DFT results

1. CrTeI in Pmmn: r²SCAN+rVV10 shear modulus 18 GPa, Young's modulus 43 GPa
2. Fe3InO6 in P-3m1: r²SCAN+rVV10 shear modulus 70 GPa, Young's modulus 187 GPa
3. VSCl in I41md: r²SCAN+rVV10 shear modulus 29 GPa, Young's modulus 73 GPa
4. Li16CuTi5Nb2Si8O39(O2) in P1: r2SCAN shear modulus 52 GPa, Young's modulus 132 GPa
5. AlPO4 in P-43m: r2SCAN shear modulus 98 GPa, Young's modulus 258 GPa; vs measured: AlPO4 (berlinite, P3121): shear modulus 33 GPa (298 K, isotropic average, constant electric field)
6. Ag4Fe2InAlO8 in C2/m: r2SCAN shear modulus 41 GPa, Young's modulus 114 GPa
7. LaMnN2 in C2: r2SCAN shear modulus 64 GPa, Young's modulus 164 GPa
8. Al2Ti2O7 in P1: r2SCAN shear modulus 93.4 GPa, Young's modulus 237 GPa
9. Ba2BiCoO6 in I4/mmm: r2SCAN shear modulus 75 GPa, Young's modulus 186 GPa
10. Mg2Hf3Ta2N8H2 in R-3m: r2SCAN shear modulus 94.6 GPa, Young's modulus 228 GPa
11. CsCl-type RbBr in Pm-3m: r²SCAN+rVV10 shear modulus 12 GPa, Young's modulus 30 GPa; vs measured: RbBr (Fm-3m): shear modulus 6.46 GPa; RbBr (NaCl structure, Fm-3m): Young's modulus 16.71 GPa (polycrystal, 298 K, Voigt-Reuss-Hill average of single-crystal constants, from single-crystal elastic constants)
12. TiMn in Pm-3m: r2SCAN shear modulus 53 GPa, Young's modulus 133 GPa
13. MgCu2As2 in P-3m1: r²SCAN+rVV10 shear modulus 26 GPa, Young's modulus 71 GPa
14. AlOsO4 in I41md: r2SCAN shear modulus 116 GPa, Young's modulus 301 GPa
15. CrGe2 in P4/mmm: r2SCAN shear modulus 68 GPa, Young's modulus 169 GPa
16. NaFePd6 in Fm-3m: r2SCAN shear modulus 54 GPa, Young's modulus 145 GPa
17. SrLaFeMoO6 in P21: r²SCAN+U shear modulus 78 GPa, Young's modulus 203 GPa
18. CoBe2Si in I-4m2: r2SCAN shear modulus 128 GPa, Young's modulus 313 GPa
19. RbMnO2 in I-42d: r²SCAN+U shear modulus 16 GPa, Young's modulus 43 GPa
20. AcCrGe3 in P63/mmc: r2SCAN shear modulus 50 GPa, Young's modulus 121 GPa
21. Sc12Co7B16 in P6/mmm: r2SCAN shear modulus 89 GPa, Young's modulus 226 GPa
22. NaCdBi in P4/nmm: r²SCAN+rVV10 shear modulus 12 GPa, Young's modulus 32 GPa
23. La4NiZr2N7 in Immm: r2SCAN shear modulus 41 GPa, Young's modulus 112 GPa
24. FeAl2 in Fd-3m: r2SCAN shear modulus 66 GPa, Young's modulus 167 GPa